First-principles data

When Mg4CdTe5 [I-4] is calculated with DFT (r2SCAN), the computed band gap is 2.67 eV.

When Cu2GaAlTe4 [I-4] is calculated with r²SCAN+rVV10, the computed band gap is 0.96 eV. As measured, Cu2GaAlTe4 (alloy, I-42d) has a band gap of 1.45 eV (nanostructure).

We ran DD-r²SCANH with spin-orbit coupling on CuGaSiTe2Se2 [C2] and found that its computed band gap is 1.84 eV.

We ran DFT (r2SCAN) on Ba4ZrSe6 [R-3c] and found that its computed band gap is 1.86 eV.

When HfTiTc2 [Fm-3m] is calculated with DFT (r2SCAN), the computed band gap is 0.00 eV.

When Ag2HgSnTe4 [I-42m] is calculated with hybrid DFT (HSE06), the computed band gap is 0.27 eV.

We ran DFT (r2SCAN) on V12Al3C8 [P6_3/mcm] and found that its computed band gap is 0.00 eV.

When GdIn31As32 [P-43m] is calculated with r²SCAN+rVV10, the computed band gap is 0.24 eV.

When NaLi2Tl3Cu2In2S10 [C2] is calculated with hybrid DFT (HSE06), the computed band gap is 0.92 eV.

We ran hybrid DFT (HSE06) on MgZnS2 [P3m1] and found that its computed band gap is 3.32 eV.

We ran DFT (r2SCAN) on gray tin (Sn) and found that its computed band gap is 0.00 eV. In experiments on it, the band gap is 0.0 eV (α (gray tin), zero-gap).

We ran DFT (r2SCAN) on TlBiTiO4 [P2_1/c] and found that its computed band gap is 2.87 eV.

When CsGaS2-mC16 is calculated with evGW0, the computed band gap is 5.46 eV.

We ran r²SCAN+rVV10 on CeBiOS2 [P4/nmm] and found that its computed band gap is 0.00 eV.

When Rb8FeSb7S16 [C2] is calculated with hybrid DFT (HSE06), the computed band gap is 2.05 eV.

When NaBiSe2 [Fd-3m] is calculated with G0W0 with spin-orbit coupling, the computed band gap is 1.62 eV.

We ran DFT (r2SCAN) on KCoO2 [P6_3/mmc] and found that its computed band gap is 1.78 eV.

We ran r²SCAN+rVV10 on K2Li4SrGe24P24 [P4/m] and found that its computed band gap is 1.48 eV.

We ran hybrid DFT (HSE06) on beta-OsP4 [P-1] and found that its computed band gap is 1.99 eV. As measured, it has a band gap of 0.6 eV (h, triclinic, powder, 450 to 500 K, thermal gap, twice the resistivity activation energy, resistivity vs temperature).

When Sc10Zr5Ru10Ag9Ga [I4] is calculated with DFT-PBEsol, the computed band gap is 0.00 eV.

When Gd2TiO5 [C2/c] is calculated with hybrid DFT (HSE06), the computed band gap is 4.64 eV.

We ran DFT (r2SCAN) on ZnBeF4 [Cmcm] and found that its computed band gap is 5.83 eV.

When VTe4 [P4/mcc] is calculated with r²SCAN+rVV10, the computed band gap is 0.23 eV.

We ran hybrid DFT (HSE06) on LiCdGaS3 [Pnnm] and found that its computed band gap is 2.26 eV.